Benchmark for Li3BO3 (P21/c)

Static dielectric constant. Calculations give 7.31 with GGA-PBE, 6.84 with HSE, 6.55 with r2SCANh, 7.03 with GGA-PBEsol, 6.62 with LDA, 6.38 with HSE06+D3, 6.56 with r2SCAN+D4, 6.64 with HSEsol, 6.83 with PBE0, 6.65 with r²SCAN, 6.7 with revPBE+D3, 6.54 with r2SCAN+rVV10, 6.45 with r2SCAN+D3 and 6.82 with PBE+D3. Experiment gives 5 (ceramic, microwave frequency, sintered at 600 C).

Volume. Calculations give 8.62 Å³/atom with PBE0, 8.2 Å³/atom with HSE06+D3, 8.62 Å³/atom with GGA-PBEsol, 8.75 Å³/atom with B3LYP, 8.41 Å³/atom with r2SCAN+D3, 8.42 Å³/atom with HSEsol, 8.51 Å³/atom with r2SCAN+D4, 8.17 Å³/atom with LDA, 8.49 Å³/atom with PBE+D3, 8.91 Å³/atom with GGA-PBE, 8.52 Å³/atom with r2SCANh, 8.59 Å³/atom with r²SCAN, 9.34 Å³/atom with RPBE and 8.62 Å³/atom with HSE. Measurements give 8.74 Å³/atom (diffraction).